Q: What does PBE give for CaCu2O2 (I41/amd) (+2% biaxial strain in the (001) plane)?
A: The volume is 13.9 Å³/atom.

Q: What does PET-MAD-S 1.6 (machine-learned potential) give for Al$_{8}$P$_{2}$As$_{3}$Sb$_{3}$ (P3m1) (+2.4% uniaxial deformation along [0001], cell otherwise fixed)?
A: The energy relative to the unstrained cell is 5.859 meV/atom and the uniaxial stress, positive in tension is 3.132 GPa.

Q: What does PBE give for V3Ti2Ge3 (P63/mcm)?
A: The magnetic moment is 0.33 μB/atom.

Task: estimate the PBE result for NaMoS3 (Pm-3m) (at 6 GPa).
Answer: density of states within about 0.2 eV of the Fermi level 0.536 states/eV per atom

Task: estimate the PBEsol+SOC result for NbSiC$_{2}$ (P3m1).
Answer: density of states within about 0.2 eV of the Fermi level 0.587 states/eV per atom and mean Fermi velocity 3.027 10⁵ m/s

Task: estimate the HSE06@PBE result for Al$_{2}$SnGeO$_{6}$ (R3).
Answer: calculated smallest direct gap 3.052 eV

Q: What does PBE give for thortveitite-type indium digermanate (C2/m) (P = 12 GPa)?
A: The calculated smallest direct gap is 2.362 eV.
As measured, In2Ge2O7 (C2/m) at ambient pressure has a band gap of 4.43 eV.

Task: estimate the PBE result for an ultrathin sheet of molybdenum(IV) sulfide (both in-plane lattice constants changed by -2.4%).
Answer: mean distance to the nearest neighbour 2.396 Å, height between the outermost atoms 3.178 Å, shortest distance from S to its first shell of neighbours 2.396 Å and longest distance from S to its first shell of neighbours 2.396 Å

Task: estimate the PBE result for Co$_{4}$NbTa (P$\bar{3}$m1) (+2% (0001) biaxial strain).
Answer: lattice constant a 4.862 Å, lattice constant c 7.616 Å, density 10.85 g/cm³, mean distance to the nearest neighbour 2.498 Å, shortest distance from Co to its first shell of neighbours 2.371 Å and longest distance from Co to its first shell of neighbours 2.474 Å

Q: What does LDA give for ReMoTe$_{4}$ (P$\bar{6}$m2) (P = 1.5 GPa)?
A: The largest spin moment on one atom is 0.000 μB.

Task: estimate the PW91 result for CoFeMn$_{2}$ (P4mm) (-1.5% (110) biaxial strain).
Answer: magnetic moment 1.69 μB/atom

Q: What does PBE+D3(BJ) give for AlBAs2 (P-4m2)?
A: The elastic constant C33 is 186.9 GPa, the elastic constant C44 is 75.76 GPa, the Poisson's ratio (Hill average) is 0.216, the Vickers hardness (empirical estimate) is 9.655 GPa, the longitudinal speed of sound in a polycrystal is 6.400 km/s and the transverse speed of sound in a polycrystal is 3.851 km/s.

Task: estimate the PBEsol result for Pt$_{6}$FeMn (P4/mmm).
Answer: density of states within about 0.2 eV of the Fermi level 0.816 states/eV per atom, spin polarisation near the Fermi level 3.39 % and largest spin moment on one atom 3.837 μB

Task: estimate the PBEsol result for LiGaSTe (R3m).
Answer: electron effective mass 0.27 m_e

Task: estimate the SCAN result for 3C-carborundum (-1.5% uniaxial deformation along [001], cell otherwise fixed).
Answer: lowest optical phonon at the zone centre (negative if imaginary) 798.6 cm⁻¹

Task: estimate the PBEsol result for CdHgTe2 (P-4m2).
Answer: volume 34.4 Å³/atom

Task: estimate the rSCAN result for beta-strontium disilicide (I4$_{1}$/amd).
Answer: density of states within about 0.2 eV of the Fermi level 0.292 states/eV per atom

Task: estimate the PET-OMAD-S (machine-learned potential) result for CuPd$_{2}$Li (Fm$\bar{3}$m) (remark: without LO-TO splitting).
Answer: highest zone-center phonon 389 cm-1

Task: estimate the r2SCAN result for In2Ga2AlSb5 (C2221).
Answer: density 5.305 g/cm³, mean distance to the nearest neighbour 2.707 Å, lattice constant a 6.308 Å, lattice constant b 31.60 Å and lattice constant c 6.312 Å

Q: What does r2SCAN give for Ga$_{3}$AsSb$_{2}$ (P3m1) (+1% (0001) biaxial strain)?
A: The strain normal to the (0001) plane is -0.438 %.

Task: estimate the MACE-MPA-0 (machine-learned potential) result for Ru4CSi3 (R3) (remark: without LO-TO splitting).
Answer: highest zone-center phonon 523 cm-1

Q: What does PBE give for Tl2CdSnTe4 (I-42m)?
A: The volume is 34.5 Å³/atom.
When it is measured, the volume is 32.02 Å³/atom (175 K, diffraction).

Q: What does PET-OMat-S+D3(BJ) (machine-learned potential) give for Ga2PAs (P3m1) (remark: without LO-TO splitting)?
A: The highest zone-center phonon is 347 cm-1.

Task: estimate the r2SCAN result for ThZn2 (P6/mmm).
Answer: volume 21.4 Å³/atom
Experimentally, ThZn2 (P6/mmm) has a volume of 21.23 Å³/atom (diffraction).

Q: What does HSE03 give for AlInCu$_{2}$O$_{4}$ (P$\bar{3}$m1) (+3.6% uniaxial deformation along [1$\bar{1}$00], cell otherwise fixed)?
A: The calculated smallest direct gap is 2.792 eV.

Task: estimate the r2SCAN result for PbSnCa$_{4}$O$_{8}$ (P2/m).
Answer: lattice constant a 5.810 Å, lattice constant b 3.333 Å, lattice constant c 9.772 Å, density 5.390 g/cm³, mean distance to the nearest neighbour 2.193 Å and β of the conventional cell 90.22 °

Q: What does PBE+D3 give for Ga$_{3}$Te$_{4}$ (Fd$\bar{3}$m)?
A: The volume is 29.1 Å³/atom.

Q: What does PBE give for Mg2CdZnSe4 (Cm)?
A: The electron effective mass is 0.14 m_e.

Task: estimate the r2SCAN result for molybdenum monophosphide (P$\bar{6}$m2) (uniaxial strain ∥ [0001]: -0.8%).
Answer: calculated band gap 0.00 eV
Measurements on unstrained MoP (P-6m2) find a band gap of 0 eV (a metal, no gap).

Task: estimate the LDA result for InScY$_{2}$N$_{4}$ (P2/m) (-2.4% (001) biaxial strain).
Answer: volume 12.4 Å³/atom

Task: estimate the PBEsol result for CuGa2SiN4 (P-6m2) (+2.25% biaxial strain in the (0001) plane).
Answer: volume 10.6 Å³/atom

Task: estimate the PBE result for magnesium dioxide (I4$_{1}$/amd).
Answer: density 2.438 g/cm³, mean distance to the nearest neighbour 1.997 Å, lattice constant a 3.955 Å, lattice constant c 9.806 Å and shortest distance from Mg to another atom 1.997 Å
Measurements on MgO2 (Pa-3) find a density of 3.3 g/cm³.